First-principles data

With r2SCAN+D4, we obtain for Hf2TaSe6 (P-31m, no. 162) a net moment of 0.0 μB/atom.
With r2SCAN, we obtain for Ti8IrPt7Ge8 (Pm, no. 6) a net moment of 0.0 μB/atom.
With r2SCAN+D3, we obtain for the (001) facet of Ti2Sb3S4 (P-1, no. 2) a work function of 5.7 eV.
With HSE06+D3, we obtain for 15R-ZnS (R3m) a calculated least direct gap of 3.51 eV, a density of 4.20 g/cm³ and an energy above competing phases of -539 meV/atom. Experimentally, ZnS (phase not stated) has a density of 4.09 g/cm³ (298 K, CVD). Experimentally, ZnS (sphalerite, F-43m) has a band gap of 3.6 eV (at Γ).
Calculations on Zn5In4N6 (R-3m, no. 166) with HSE06 yield a calculated band gap of 0.8 eV.
Calculations on La2MgGeO6 (R-3) with HSE06 yield a calculated least direct gap of 6.11 eV and a calculated band gap with spin-orbit coupling of 5.99 eV.
Calculations on K2Sr8Te9 (P4/nmm, no. 129) with vdW-DF-cx yield a volume of 37 Å³/atom.
Calculations on calcium selenogallate (CaGa2Se4) (C2/m, no. 12) with HSE06 yield a calculated band gap of 2.1 eV.
Calculations on uranyl selenate (UO2(SeO4)) (P2_1/c, no. 14) with r2SCAN+D4 yield a bulk modulus of 27 GPa.
Calculations on CdPd7BrF15 (R3, no. 146) with r2SCAN0 yield an energy of formation of -1.7 eV/atom.
Calculations on tritin tetraoxide (Sn3O4) (P4_2/mbc, no. 135) with r2SCAN yield a density of 5.95 g/cm³ and a cohesive energy of 4.59 eV/atom.
Calculations on V13O31 (P-6, no. 174) with r2SCAN+D4 yield an energy of formation of -2.5 eV/atom.
Calculations on gallium monosulfide (GaS) (Pnnm, no. 58) with HSE06 yield a calculated least direct gap of 2.93 eV and a calculated band gap with spin-orbit coupling of 2.64 eV. As measured, GaS (P63/mmc) has a smallest direct gap of 2.79 eV (powder, diffuse reflectance). As measured, GaS (β) has a band gap of 2.5 eV (indirect).
Calculations on Fe2Ti3O8 (P43212) with r2SCAN+U yield a volume of 12 Å³/atom.
Calculations on Ba4Ga6O13 (I-43m, no. 217) with HSE06 yield a calculated least direct gap of 4.02 eV.
With HSE06, we obtain for monticellite (CaMgSiO4) (Pnma) a calculated least direct gap of 6.53 eV.
Calculations on ScAlGe3O9 (P-1, no. 2) with r2SCAN yield a volume of 10 Å³/atom.
Calculations on As2S9 (R32) with HSE06 yield a calculated least direct gap of 3.25 eV.
With HSE06, we obtain for In2AlP3 (Imm2, no. 44) an energy of formation of -0.5 eV/atom.
With r2SCAN+rVV10, we obtain for KHf4Cu2Si4P2Se2F (I4/mmm, no. 139) a mean surface energy of the equilibrium shape of 0.34 J/m², a share of the equilibrium shape on its main form of face of 83 %, a flatness of the equilibrium shape of 10.37, an elongation of the equilibrium shape of 1 and a sphericity of the equilibrium shape of 0.44.
Calculations on Ca2Zn2As2S (R-3m, no. 166) with G0W0 with spin-orbit coupling yield a calculated band gap of 1.9 eV.
Calculations on Dy3Rh4Ge13 (Pm-3n, no. 223) with r2SCAN (remark: 4f moments left out) yield a net moment of 0.0 μB/atom.
With r2SCAN, we obtain for Th2U2Hf5P10 (P-1, no. 2) (remark: the magnetic order is undecided) a largest atomic moment of 2.18 μB, a magnetisation of 0.00 T, a size of the spin polarisation at Fermi level of 0.00 % and a lead of parallel spins over the best other order of -1 meV per magnetic atom.
With r2SCAN+rVV10, we obtain for (NH4)2Cd(NH3)2(C2O4)Cl2 (P2/c, no. 13) a volume of 9 Å³/atom.
Calculations on NaLiAl2Te4 (I-42m) (face: (0 0 1)) with r2SCAN+rVV10 (remark: with most of the surface rearranged) yield a mean surface energy of the equilibrium shape of 0.35 J/m², a share of the equilibrium shape on its main form of face of 38 %, a flatness of the equilibrium shape of 1, an elongation of the equilibrium shape of 1.01, a sphericity of the equilibrium shape of 0.93 and a formation energy of a 5 nm particle of -0.671 eV per atom.
With r2SCAN, we obtain for RbMoS2 (P2_1/m, no. 11) a net moment of 0.0 μB/atom.
Calculations on Ni8Zn8B (I4/mmm, no. 139) with r2SCAN yield a calculated band gap of 0.0 eV.
With r2SCAN+rVV10, we obtain for the (201) facet of Sc8Co2Ru (C2/m, no. 12) (spin-unpolarized) a work function of 3.0 eV.
With r2SCAN+rVV10, we obtain for Sr3Bi2Se6 (R-3m, no. 166) a net moment of 0.0 μB/atom.
Calculations on AuGaTe2 (I-42d, no. 122) with r2SCAN+rVV10 yield a density of 7.29 g/cm³, an energy above competing phases of 32 meV/atom and a cohesive energy of 3.16 eV/atom.
Calculations on a neutral missing nickel atom (v_Ni) in Ta3Ni4Pt2 (I4/mmm, no. 139) (Ni-rich regime) with r2SCAN yield a defect formation energy of 1.8 eV.
Calculations on paraelectric lithium metaniobate with HSE06 yield a calculated least direct gap of 4.07 eV and a calculated band gap with spin-orbit coupling of 3.96 eV. In experiments on LiNbO3 (R3c), the smallest direct gap is 4.3 eV (single crystal, 298 K, direct transition). In experiments on LiNbO3 (trigonal, R3c), the band gap is 4.2 eV (single crystal).